DFT results

compound  space group  system  method  remark  result  measured
La6UO12  R-3, rhombohedral  -  r²SCAN  -  direction-averaged CLTE at 300 K (full QHA with r2SCAN) 9.3 10⁻⁶/K; absolute ratio of negative- to positive-Grüneisen mode contributions to thermal expansion at 300 K, calculated with r²SCAN 0.00 %  -
ScIn3Se6  R3, rhombohedral  -  HSE  -  calculated minimum direct band gap 1.35 eV; calculated energy gap including spin-orbit interaction 1.16 eV  -
lithium scandate (LiScO2)  I4_1/amd, tetragonal  -  G0W0 with the Bethe-Salpeter equation (from r2SCAN)  -  calculated G0W0+BSE optical gap 6.28 eV; lowest direct excitonic transition energy from G₀W₀ and the Bethe–Salpeter equation 6.28 eV; calculated exciton binding energy Eb accounted for in the optical band gap 0.50 eV  -
Gd2V2O7  P-1, triclinic  -  r2SCAN+U  -  mass density 6.14 g cm⁻³; energy relative to the most stable decomposition products 80 meV/atom  -
V2SiC  P6_3/mmc, hexagonal  -  r²SCAN  -  elongation of the equilibrium morphology 1.38; equilibrium morphology flatness 1; area fraction of the dominant facet family in the Wulff shape 46 %; weighted surface energy γ̄ (Wulff shape) 2.34 J/m²; formation energy of a 5 nm nanoparticle -0.377 eV per atom; Wadell sphericity of the Wulff polyhedron 0.94  -
LiMgIrGa  F-43m  -  r²SCAN  -  mean atomic volume 14 Å3/atom  -
PrRhAl  Pnma, orthorhombic  (100) facet  r²SCAN  -  surface energy σ 1.3 J/m²  -
zinc orthovanadate (Zn3V2O8)  Cmce, orthorhombic  -  r²SCAN  -  modulus of rigidity (G) 52 GPa; Young's modulus 138 GPa  -
cerium tetraboride (CeB4)  P4/mbm, tetragonal  -  r²SCAN  -  mean atomic volume 10 Å3/atom  volume 10.64 Å³/atom (diffraction)
lithium thioindate (LiInS2)  P3m1, trigonal  -  HSE06 with spin-orbit coupling  -  calculated band gap 3.2 eV  LiInS2 (Pna21): band gap 3.56 eV (298 K)
Ca5InAl5  P-6m2, hexagonal  -  r²SCAN  -  modulus of rigidity (G) 26 GPa; Young's modulus 65 GPa  -
barium trimolybdate (BaMo3O10)  P2_1/c, monoclinic  -  r²SCAN  -  heat of formation -2.4 eV per atom  -
BaSm2W4O16  C2/c, monoclinic  (001) facet  HSE06, as a correction to r2SCAN  4f levels left out  EA (HSE06) 1.64 eV; HSE06 ionization potential of the most stable surface 7.14 eV  -
SbTe2F6  P-1, triclinic  -  G0W0 with spin-orbit coupling  -  calculated band gap 3.3 eV  -
Cs3Mg2Cl7  I4/mmm  -  r2SCAN+rVV10  -  ε_STH − ε_VBM 2.46 eV; self-trapped hole (STH) binding energy 0.79 eV; hole polaron migration barrier 0.296 eV  -
Al2MoO6  P4_2/mnm, tetragonal  -  r²SCAN  -  modulus of rigidity (G) 136 GPa; Young's modulus 341 GPa  -
Ag2CdSiSe3S  Cm, monoclinic  Co_Si  the study of a defect (r2SCAN+rVV10, along one configuration coordinate)  -  defect emission linewidth (FWHM) at T = 300 K 0.17 eV  -
TlCuPS3  P2_1/c, monoclinic  -  HSE  -  calculated band gap 3.0 eV  -
Sr2VCl6  P2_1/c, monoclinic  -  r²SCAN  the magnetic order is undecided  net magnetic moment μ 0.3 μB per atom  -
double perovskite Sr2SmNbO6  -  -  HSE  4f moments left out  net magnetic moment μ 0.0 μB per atom  -
Er2Cu3In5  Cmc2_1, orthorhombic  -  r²SCAN  4f levels left out  calculated band gap 0.0 eV  -
Nb5C2  C2/c, monoclinic  isolated N solute atom  r²SCAN  -  C-site substitutional solution enthalpy of N -3.50 eV; ΔH_sol(N on C site) at saturation -0.34 eV; change in supercell volume on replacing one carbon atom with nitrogen -1.7 Å^3  -
Na8Tl7Ni8GaF48  P312, trigonal  (10-11) facet  r²SCAN  -  surface energy σ 0.5 J/m²  -
Ba3VO5  I4/mcm, tetragonal  -  HSE  -  mean atomic volume 17 Å3/atom  -